formula  space group  case  theory  result  measured
trigonal MgZn₅O₆  P3m1  -  DFT-PBEsol  volume 12 Å³ per atom  -
monoclinic ScGaAl₂N₄  Pm  -  DFT (r2SCAN)  static dielectric constant 10  -
tetragonal CaMnFeP₂  I-4m2  (001) biaxial strain, ε = -2%  PET-OMat-S (machine-learned potential)  volume 14 Å³ per atom  -
Mo3NbS8  P-6m2  -  rev-vdW-DF2  volume 18 Å³ per atom  -
rhombohedral YAlO₃  R3m  fixed ScAlO₃ cell  hybrid DFT (HSE06)  calculated Eg (direct) 5.493 eV  -
orthorhombic SnGeSe₂  Pmn2₁  fixed SnGeS₂ cell  rev-vdW-DF2  avg. NN distance rNN 2.667 angstrom; average nearest-neighbor distance at the 3-coordinate Se site 2.673 angstrom  -
trigonal Al₂GaN₂As  P3m1  -  PBE+D3(BJ)  lowest optical-branch frequency at the BZ center (negative for an imaginary mode) 104.7 1/cm  -
cubic Mg₃ZnO₄  Pm-3m  applied [001]–[110] shear of +2.4%  HSE06@PBE  calculated Eg (direct) 4.781 eV  -
ilmenite-type LiNbO₃  -  -  DFT (r2SCAN)  ΔHf -2.8 eV atom⁻¹  LiNbO3 (rhombohedral, R3c): formation enthalpy = -1342 kJ/mol, or -2.782 eV/atom (powder, 298 K, oxide melt solution calorimetry with thermochemical cycle)
Ti₃C₂Si MAX phase  -  -  AM05  calculated energy gap 0.0 eV  band gap = 0 eV (a metal, no gap)
monoclinic Al₂HgSn  Cm  -  DFT-PBEsol  ΔHf 0.1 eV atom⁻¹  -
tetragonal Sn₂GaTaO₆  P4/mmm  -  DFT-PBE  lattice parameter along the a axis 3.996 angstrom; lattice parameter c 8.021 angstrom; crystallographic density Dx 7.572 g/cc; avg. NN distance rNN 2.123 angstrom  -
YSc  P-6m2  +1.2% biaxial strain in the (0001) plane  DFT-PBEsol  volume 28 Å³ per atom  -
tetragonal MgCu₂SnTe₄  I-4  under uniaxial strain of -1% in the [001] direction  DFT-PBEsol  volume 29 Å³ per atom  -
cubic CaF₂  Fm-3m  -  DFT-PBE  lowest optical-branch frequency at the BZ center (negative for an imaginary mode) 233.6 1/cm; orientationally averaged electronic relative permittivity εr,∞ 2.254; static refractive index n(0) averaged over directions 1.501; double refraction (ne − no) 0.000  electronic permittivity = 2.06 (fluorite, above 10^12 Hz), refractive index = 1.434 (fluorspar, at 589 nm); CaF2 (Fm-3m): size of the birefringence = 0.0025 (evaporated film, from columnar microstructure, optic axis normal to film)
WSSe  -  2D sheet, biaxial strain ε∥ = +1%  Stillinger-Weber (force field)  E_strain 2.802 meV/atom; average in-plane stress (tensile positive) 1.476 N/m  -